compound  space group  case  experiment  method  remark  result
Sc4InAlN6  Pmm2, No. 25  Pb atom occupying an In lattice site, substituted fraction x = 1/4  -  HLE16  -  calculated widest gap near the Fermi level 1.028 eV; calculated gap between filled and empty levels 0.000 eV
quartz-type GeO2  -  Zn atom occupying a Ge lattice site, substituted fraction x = 1/9  undoped GeO2 (hexagonal, quartz type, P3121): band gap 6.6 eV  DD-r²SCANH  -  calculated widest gap near the Fermi level 2.898 eV; calculated gap between filled and empty levels 2.842 eV; net spin moment of the cell 2 μB; largest spin moment on one atom 0.760 μB
CdHg2Se3  Cc, No. 9  -  -  HSE06  -  calculated widest gap near the Fermi level 0.376 eV; calculated gap between filled and empty levels 0.376 eV
BaHfS3  Cmmm, No. 65  vanadium atom occupying a Hf lattice site, substituted fraction x = 1/6  -  HSE06  -  calculated widest gap near the Fermi level 0.986 eV; calculated gap between filled and empty levels 0.986 eV; net spin moment of the cell 1 μB; largest spin moment on one atom 1.131 μB
BeCu2Cl4  I-42m  neutral Cl vacancy, 35-atom cell  -  HSE06  -  calculated widest gap near the Fermi level 2.998 eV; calculated gap between filled and empty levels 1.074 eV; net spin moment of the cell 1 μB; largest spin moment on one atom 0.174 μB
Ca4IrO6  R-3c, No. 167  Sb atom occupying an Ir lattice site, substituted fraction x = 1/4  -  optB88-vdW  -  calculated widest gap near the Fermi level 2.193 eV; calculated gap between filled and empty levels 0.000 eV
Mg2CdZnTe4  Pmm2, No. 25  neutral antisite Zn on the Te sublattice (next to 2 Cd and 2 Mg), simulation box of 32 atoms  -  PBE0+SOC  -  calculated widest gap near the Fermi level 2.016 eV; calculated gap between filled and empty levels 2.016 eV
zinc-blende ZnS  F-43m, No. 216  Rh atom occupying a Zn lattice site, with 6.25% rhodium  undoped ZnS (cubic, F-43m): band gap 3.8 eV (single crystal)  HSE06  -  calculated widest gap near the Fermi level 2.144 eV; calculated gap between filled and empty levels 2.144 eV; net spin moment of the cell 3 μB; largest spin moment on one atom 1.866 μB
Tl3AsSe3  R3m, No. 160  -  band gap 1.3 eV  rev-vdW-DF2  -  calculated widest gap near the Fermi level 0.675 eV; calculated gap between filled and empty levels 0.675 eV
beta-Y2Si2O7  -  -  -  CAM-B3LYP  -  calculated widest gap near the Fermi level 9.762 eV; calculated gap between filled and empty levels 9.762 eV
InAl5As5Sb  Cm  neutral In interstitial, 36-atom cell  -  LDA  -  calculated widest gap near the Fermi level 0.720 eV; calculated gap between filled and empty levels 0.000 eV
KGaPH  P3m1  -  -  PBEsol  -  calculated widest gap near the Fermi level 1.847 eV; calculated gap between filled and empty levels 1.847 eV
Ga3Al3P5As  P2, No. 3  neutral antisite P on the Al sublattice (next to 1 As and 3 P), simulation box of 24 atoms  -  HISS  doubtful  calculated widest gap near the Fermi level 1.064 eV; net spin moment of the cell 0.000 μB
layered perovskite Sr2TiO4  -  P atom occupying an O lattice site (next to 2 Ti), substituted fraction x = 1/20  undoped Sr2TiO4 (I4/mmm): band gap 3.25 eV (powder, photoelectrochemical photocurrent spectrum)  RS-DDH  -  calculated widest gap near the Fermi level 2.361 eV; calculated gap between filled and empty levels 2.361 eV; net spin moment of the cell 1 μB; largest spin moment on one atom 0.310 μB
Sr2LaSbO6  P2_1/c, No. 14  neutral antisite La on the Sr sublattice, simulation box of 40 atoms  -  HSE06  -  calculated widest gap near the Fermi level 4.164 eV; calculated gap between filled and empty levels 0.000 eV
MnAuO3  P-1, No. 2  H atom occupying an O lattice site (next to 1 Au and 2 Mn), substituted fraction x = 1/18  -  HISS  not the ground state  calculated widest gap near the Fermi level 2.668 eV; calculated gap between filled and empty levels 2.668 eV; net spin moment of the cell 25 μB; largest spin moment on one atom 4.274 μB
CuCNS  P63mc  Bi substituting for Cu, 1 in 8  undoped CuCNS (P63mc): band gap 3.6 eV  HSE06  -  calculated widest gap near the Fermi level 1.493 eV; calculated gap between filled and empty levels 1.493 eV
CdSnSe2  P-1  neutral Sn interstitial, 24-atom cell  -  B3LYP  -  calculated widest gap near the Fermi level 0.810 eV; calculated gap between filled and empty levels 0.810 eV
chalcopyrite ZnSnP2  I-42d, No. 122  Ag atom occupying a Sn lattice site, substituted fraction x = 1/8  undoped ZnSnP2 (I-42d): band gap 1.66 eV (298 K, direct)  HSE06  -  calculated widest gap near the Fermi level 1.249 eV; calculated gap between filled and empty levels 0.000 eV
Pt3SnSeS7  Cm, No. 8  Au atom occupying a Pt lattice site (site 3 of 3), with 8.33% gold  -  r2SCAN  -  calculated widest gap near the Fermi level 0.284 eV; calculated gap between filled and empty levels 0.284 eV
Sc2InF7  Cmmm  -  -  DSH  -  calculated widest gap near the Fermi level 6.374 eV; calculated gap between filled and empty levels 6.374 eV
CsAuZnTe2  Cmme, No. 67  Hg atom occupying an Au lattice site, with 25% mercury  -  HSE06  -  calculated widest gap near the Fermi level 1.123 eV; calculated gap between filled and empty levels 0.000 eV
β-TeO3  -  Mn atom occupying a Te lattice site, with 6.25% manganese  undoped TeO3 (VF3-type rhombohedral (phase I, beta-TeO3), R-3c): band gap 3.25 eV (powder)  HSE06  -  calculated widest gap near the Fermi level 1.778 eV; calculated gap between filled and empty levels 0.552 eV; net spin moment of the cell 1 μB; largest spin moment on one atom 2.589 μB
K2N2O5  P1, No. 1  Se atom occupying an O lattice site (site 2 of 5), substituted fraction x = 1/20  -  r²SCAN+D4  -  calculated widest gap near the Fermi level 1.877 eV; calculated gap between filled and empty levels 1.877 eV
stannite Cu2ZnSnSe4  -  -  Cu2ZnSnSe4 (I-4): band gap 0.98 eV (powder, diffuse reflectance)  PBEsol  -  calculated widest gap near the Fermi level 0.202 eV; calculated gap between filled and empty levels 0.000 eV
Zn5S3Te2  R3m  P substituting for S (site 3 of 3), 1 in 12  -  r2SCAN  doubtful: the moment doesn't fit the electron count, so bands are partly filled on this k-mesh  calculated widest gap near the Fermi level 0.984 eV; calculated gap between filled and empty levels 0.000 eV
In2S2Se  C2/c, No. 15  Pb atom occupying an In lattice site, substituted fraction x = 1/12  -  HSE06  -  calculated widest gap near the Fermi level 0.415 eV; calculated gap between filled and empty levels 0.000 eV
HfZrTi2Se8  -  S substituting for Se (next to 2 Ti and 1 Zr) in a sheet, 1 in 32  -  HSE12  -  calculated widest gap near the Fermi level 0.914 eV; calculated gap between filled and empty levels 0.914 eV
La3Y2LuO9  P3m1, No. 156  -  -  HSE06  -  calculated widest gap near the Fermi level 3.159 eV; calculated gap between filled and empty levels 3.159 eV
HfS3  P2_1/m, No. 11  -  optical gap 1.95 eV (ZrSe3 type, diffuse reflectance spectroscopy)  HSE06+D3  -  calculated widest gap near the Fermi level 1.925 eV; calculated gap between filled and empty levels 1.925 eV
In3Ga2Al3As8  P222  neutral In vacancy (site 2 of 3), 32-atom cell  -  r²SCAN+D3(BJ)-ATM  -  calculated widest gap near the Fermi level 0.996 eV; calculated gap between filled and empty levels 0.000 eV
SrPbTeO6  P312, No. 149  -  -  GW (G0W0@PBEsol)  -  calculated widest gap near the Fermi level 3.465 eV; calculated gap between filled and empty levels 3.465 eV